crystal & space group & theory & volume [Å³/atom] & experiment \\
\hline
In4Sb3P & P-43m & MACE-MPA-0+D3(BJ) (machine-learned potential) & 32.3 & - \\
rock-salt ZrN & - & GGA-PBE & 12.1 & volume = 11.99 Å³/atom (diffraction) \\